According to r2SCAN meta-GGA, gamma-TiAl [P4/mmm] has a formation energy of -0.44 eV/atom. As measured, TiAl (P4/mmm) has a formation enthalpy of -72.7 kJ/mol.
At the r2SCAN+rVV10 level, monoclinic ISbY [#12] shows a formation energy of -1.16 eV/atom.